| crystal | symmetry | case | method | remark | result | expt. |
|---|---|---|---|---|---|---|
| Sr2YNbO6 | P21/c | (001) surface | r2SCAN | - | specific surface energy 1.15 J m-2 | - |
| orthorhombic Si2N2O(110) covered by orthorhombic Gd3GaO6(110) | - | - | r2SCAN+rVV10 | - | work of interfacial separation 2.25 J m-2; minimum distance across the interface d_min 1.59 Å; interface dipole Δ -2.24 eV | - |
| GaCoTc | I4mm | - | r2SCAN | - | formation energy from the elements -0.06 eV per atom | - |
| SnSe(100) (Pnma) covered by orthorhombic NbB(001) | - | - | r2SCAN+rVV10 | - | minimum distance across the interface d_min 2.40 Å; interface dipole Δ -0.450 eV | - |
| tetragonal AgAlS2(101)/tetragonal BaTe3(001) heterostructure | - | - | r2SCAN+rVV10 with HSE06 band edges | - | valence band discontinuity ΔEv (positive if higher in AgAlS2) -0.250 eV; conduction band discontinuity ΔEc (positive if higher in AgAlS2) 1.56 eV | - |
| monolayer BiOBr stacked on monolayer MoTe2 | - | - | r2SCAN+rVV10 with HSE06 band edges | this method failed a lab check: barrier for holes | valence band discontinuity ΔEv (positive if higher in MoTe2) 2.84 eV | - |
| Fm-3m Al(100) on I-42d ZnGeP2(110), fit 2 | - | - | r2SCAN+rVV10 with HSE06 band edges | this method failed a lab check: a barrier's change between two metals on one substrate | Schottky barrier Φn 0.945 eV; Schottky barrier Φp 0.923 eV | - |
| cubic La2O3(110)/cubic InP(110) heterostructure | - | - | r2SCAN+rVV10 with HSE06 band edges | - | valence band discontinuity ΔEv (positive if higher in La2O3) -2.24 eV; conduction band discontinuity ΔEc (positive if higher in La2O3) 1.28 eV | - |
| monolayer GeS stacked on monolayer GaS | - | - | r2SCAN+rVV10 with HSE06 band edges | - | conduction band discontinuity ΔEc (positive if higher in GeS) 0.424 eV | - |
| α2-Ti3Al(20-21) contact to loellingite FeAs2(010) | - | - | r2SCAN+rVV10 with HSE06 band edges | this method failed a lab check: a barrier's change between two metals on one substrate | Schottky barrier Φn 0.349 eV; Schottky barrier Φp 0.975 eV | - |
| R-3c LaCuO3(11-20) on Fm-3m Au(111) | - | - | r2SCAN+rVV10 | - | work of interfacial separation 1.37 J m-2; minimum distance across the interface d_min 2.12 Å; work function difference (LaCuO3 minus Au) 0.861 eV | - |
| cubic CaS(100) covered by rhombohedral NaLuS2(0001), fit 2 | - | - | r2SCAN+rVV10 | - | work of interfacial separation 0.403 J m-2; minimum distance across the interface d_min 2.62 Å; interface dipole Δ -0.809 eV | - |
| Cu2SiS3 | Cmc21 | - | r2SCAN | - | net spin moment 0.00 μB per atom | - |
| GaP(100) covered by Sb | - | - | r2SCAN with HSE06 band edges | this method failed a lab check: a barrier's change between two contacts on one III–V crystal; this method failed a lab check: a barrier's change between two nitrides or other such compounds on Si or Ge | Schottky barrier Φn 1.35 eV; Schottky barrier Φp 0.887 eV | - |
| P6/mmm TaB2(10-12) on Fm-3m K2PtCl6(100) | - | - | r2SCAN+rVV10 | this method failed a lab check: work of separation | work of interfacial separation 2.20 J m-2 | - |
| rhombohedral CaCO3(10-14)/orthorhombic MgSiN2(010) heterostructure | - | - | r2SCAN+rVV10 with HSE06 band edges | - | valence band discontinuity ΔEv (positive if higher in CaCO3) -0.860 eV; conduction band discontinuity ΔEc (positive if higher in CaCO3) 0.685 eV | - |
| P21/m HfSe3(001) on Cmc21 Al4CO4(110) | - | - | r2SCAN+rVV10 with HSE06 band edges | - | valence band discontinuity ΔEv (positive if higher in HfSe3) 1.22 eV; conduction band discontinuity ΔEc (positive if higher in HfSe3) -3.17 eV | - |
| a-Nb0.7Ga0.3O2.2 in contact with GaN | - | - | r2SCAN with hybrid band edges | a learned potential made the glass; this method failed a lab check: barrier for electrons | conduction band discontinuity ΔEc (positive if higher in Nb0.7Ga0.3O2.2) 1.15 eV | - |
| hexagonal BN(0001) covered by anti-ThCr2Si2-type Gd2BiO2(101) | - | - | r2SCAN+rVV10 | this method failed a lab check: work of separation | work of interfacial separation 0.344 J m-2 | - |
| rhombohedral NaInSe2(01-12) covered by cubic TiN(100) | - | - | r2SCAN+rVV10 | this method failed a lab check: work of separation | work of interfacial separation 0.639 J m-2 | - |
| P4/nmm SrHCl(001) on Fm-3m NaBr(100) | - | - | r2SCAN+rVV10 | - | work of interfacial separation 0.532 J m-2; minimum distance across the interface d_min 2.67 Å; interface dipole Δ 0.512 eV | - |
| cubic Si(100) covered by tetragonal Ba4As2O(001) | - | - | r2SCAN+rVV10 | - | minimum distance across the interface d_min 2.40 Å; interface dipole Δ -2.25 eV | - |
| hexagonal MoTe2(0001) covered by hexagonal Co(0001) | - | - | r2SCAN+rVV10 | - | minimum distance across the interface d_min 2.51 Å; interface dipole Δ 0.916 eV | - |
| La-terminated La2SiO5(010) with a Ru(0001) overlayer | - | - | r2SCAN+rVV10 with HSE06 band edges | - | Schottky barrier Φn 2.40 eV | - |
| GaSb0.625P0.375–InP heterointerface, coherently strained to (001)-oriented InP | - | - | HSE06+SOC | - | conduction band discontinuity ΔEc (positive if higher in InP) -0.406 eV; valence band discontinuity ΔEv (positive if higher in GaSb0.625P0.375) 0.811 eV; calculated band gap Eg of GaSb0.625P0.375 0.979 eV; calculated band gap Eg of InP 1.38 eV | - |
| tetragonal Mo2B | I4/mcm | - | r2SCAN | - | volume 12.1 A^3/atom | volume 12.15 Å³/atom (diffraction) |
| tetragonal AlInAs2(100) [zincblende (110)]/β-PbF2(110) heterostructure | - | - | r2SCAN+rVV10 with HSE06 band edges | - | valence band discontinuity ΔEv (positive if higher in AlInAs2) 3.33 eV; conduction band discontinuity ΔEc (positive if higher in AlInAs2) -0.704 eV | - |
| Fm-3m YSe(100) on Fm-3m Li2Se(110) | - | - | r2SCAN+rVV10 | - | minimum distance across the interface d_min 2.63 Å; interface dipole Δ 0.0425 eV | - |
| a-Mg2Ta2O7 in contact with 4H-SiC | - | - | r2SCAN | a learned potential made the glass | insulator density 5.99 g/cm³; ion-clamped dielectric constant of the insulator 3.49 | - |
| P-6m2 NbN(10-12) on Fm-3m Rh(100) | - | - | r2SCAN+rVV10 | - | work of interfacial separation 5.37 J m-2; minimum distance across the interface d_min 2.40 Å; work function difference (NbN minus Rh) -1.13 eV | - |
| Al0.1875Ga0.8125N/In0.125Ga0.875N on Al0.1875Ga0.8125N(10−10) | - | - | HSE06+SOC | - | conduction band discontinuity ΔEc (positive if higher in In0.125Ga0.875N) -0.507 eV; calculated band gap Eg of Al0.1875Ga0.8125N 3.62 eV; calculated band gap Eg of In0.125Ga0.875N 2.83 eV | - |
| orthorhombic RuAs2(010) covered by monoclinic SrGa4O7(100) | - | - | r2SCAN+rVV10 | - | work of interfacial separation 1.38 J m-2; minimum distance across the interface d_min 1.90 Å; interface dipole Δ 0.153 eV | - |